## hexagonal zinc telluride (P6<sub>3</sub>mc)
AFQMC on the volume (with the RPA's size correction) results
volume from auxiliary-field quantum Monte Carlo: 28.38 A^3/atom
relative change in cell volume on going from DFT to auxiliary-field QMC: 0.9 %
bulk modulus K calculated with AFQMC: 54 GPa
measured: volume 27.59 Å³/atom (diffraction); ZnTe (F-43m): bulk modulus 50.9 GPa